According to LAK, the (11-20) surface of BiSb (space group R3m) (6.7 Å film) has an electron affinity χ of 4.2 eV. According to HSE, a (1 1 0)-oriented NaCl-type CaTe surface (6.7 Å thick film) has an electron affinity χ of 2.7 eV. Experiment gives CaTe (Fm-3m) an electron affinity of 3.53 eV (temperature dependence of conductivity and thermionic emission). According to MS2, a (1 1 0)-oriented 3C-SiC surface (space group F$\bar{4}$3m) (H-terminated 6.2 Å slab) has an electron affinity χ of 2.6 eV. According to DFT-LDA, a (10$\bar{1}$0)-oriented Sn$_3$SeTe$_2$ surface (space group P$\bar{3}$m1) (15.1 Å thick film) has an electron affinity χ of 4.4 eV. According to vdW-DF-cx, the (0 1 0) surface of tantalum vanadium oxide TaVO$_5$ (space group P2$_1$/m) (3.7 Å thick film) has an electron affinity χ of 4.8 eV. According to GGA-PBEsol, a (10$\bar{1}$0)-oriented Pb$_6$S$_5$Se surface (space group P$\bar{3}$m1) (3.6 Å thick film) has an electron affinity χ of 3.7 eV. According to DFT-LDA, an atomically thin sheet of WSSe (space group P$\bar{3}$m1) (3L) (remark: doubtful) has an electron affinity χ of 4.2 eV. At the DFT-LDA level, an atomically thin sheet of ordered GaTe$_{0.5}$Se$_{0.5}$ (space group P6$_3$mc) (3L) (remark: doubtful) shows an electron affinity χ of 5.1 eV. According to GGA-PBE, the (10-10) surface of wurtzite CdS (space group P63mc) (14.6 Å film) has an electron affinity χ of 4.6 eV. In the lab, CdS (P63mc) shows an electron affinity of 4.5 eV (approximate value). At the GGA-PBEsol level, a (11$\bar{2}$0)-oriented Al$_2$NP surface (space group P3m1) (5.2 Å thick film) shows an electron affinity χ of 4.1 eV. At the GGA-PBEsol level, an atomically thin sheet of SnSb$_2$S$_2$Te$_2$ (with -0.5% equibiaxial strain applied in the sheet plane) (remark: doubtful) shows an electron affinity χ of 4.0 eV. At the r²SCAN+D3(BJ) level, a (11$\bar{2}$0)-oriented KO$_3$Cl phase II surface (space group R3m) (17.1 Å thick film) shows an electron affinity χ of 1.1 eV. According to HSE06@PBE, a (0 1 0)-oriented Cd$_2$HgSTe$_2$ surface (space group Imm2) (4.5 Å thick film) has an electron affinity χ of 3.9 eV. According to HSE, an atomically thin sheet of Sb$_8$Se$_6$Te$_3$S$_3$ (remark: doubtful) has an electron affinity χ of 4.0 eV. At the HSE level, an atomically thin sheet of Hf$_4$P$_2$Se$_3$SCl$_2$ (remark: doubtful) shows an electron affinity χ of 4.9 eV. According to GGA-PBE, a (1 1 0)-oriented diamond-cubic Ge surface (space group Fd$\bar{3}$m) (H-terminated 6.0 Å slab) has an electron affinity χ of 3.6 eV. According to r²SCAN, a sheet of In3GaSe3S (space group Pm) (1 layer) (remark: doubtful) has an electron affinity χ of 4.1 eV. According to HSE06@PBE, a (10$\bar{1}$0)-oriented w-AlN surface (10.8 Å thick film) has an electron affinity χ of 2.7 eV. In experiments on AlN (P63mc), the electron affinity is 1.9 eV. At the PW91 level, the (10-10) surface of Al6SbP2As3 (space group P31m) (12.0 Å film) shows an electron affinity χ of 3.9 eV. According to r²SCAN+D3(BJ)-ATM, an atomically thin sheet of rhombohedral MoS$_2$ (4L) (remark: doubtful) has an electron affinity χ of 4.4 eV. In experiments on MoS2 (P63/mmc), the electron affinity is 4 eV. According to GGA-PBE, a sheet of alpha-GeSe (space group Pnma) (5 layers) has an electron affinity χ of 3.7 eV. Experimentally, GeSe (Pnma) has an electron affinity of 4.27 eV (ionisation energy less the band gap). According to DFT-LDA, an atomically thin sheet of As$_2$Te$_3$ (space group C2/m) (4L) has an electron affinity χ of 4.5 eV. According to GGA-PBEsol, the (0 0 1) surface of lithium platinum fluoride Li$_2$PtF$_6$ (space group P4$_2$/mnm) (9.2 Å thick film) has an electron affinity χ of 4.5 eV. At the HSE level, the (0 1 0) surface of sinoite (Si$_2$N$_2$O) (8.3 Å thick film) shows an electron affinity χ of 3.1 eV. According to PBE+D3(BJ), an atomically thin sheet of rhombohedral Sb$_2$Se$_3$ (2L) has an electron affinity χ of 4.9 eV. Experimentally, Sb2Se3 (Pnma) has an electron affinity of 4.15 eV. At the GGA-PBEsol level, Se incorporated on the I sublattice (Se$_\text{I}$) in a sheet of Sb$_2$S$_2$BrI (dopant: Se, 25%) (remark: doubtful) shows an electron affinity χ of 5.4 eV. At the PBE+D4 level, a (1 1 0)-oriented zinc-blende InP surface (space group F$\bar{4}$3m) (14.5 Å thick film) shows an electron affinity χ of 4.2 eV. Measurements on it find an electron affinity of 4.4 eV ((110) face, derived from the photoelectric threshold). At the GGA-PBEsol level, a (001) slab of ZrSiO$_4$ (thickness of about 13 Å, with substitution of the outermost O by S) shows an electron affinity χ of 4.6 eV. According to LAK, a (110) slab of indium arsenide InAs (thickness of about 9 Å, with substitution of the outermost As by Sb) has an electron affinity χ of 3.6 eV. At the HSE level, an atomically thin sheet of lead tin oxide PbSn$_3$O$_4$ (space group Pmm2) (2L) (remark: doubtful) shows an electron affinity χ of 3.7 eV. According to r²SCAN, a (0 0 1)-oriented cristobalite SiO$_2$ surface (space group P4$_1$2$_1$2) (10.3 Å thick film) has an electron affinity χ of 3.8 eV. As measured, SiO2 (amorphous) has an electron affinity of 0.9 eV (298 K). According to GGA-PBE, a (11$\bar{2}$0) slab of ordered Ga$_{0.5}$Al$_{0.5}$N (thickness of about 8 Å, with substitution of the outermost Ga by In) has an electron affinity χ of 3.9 eV.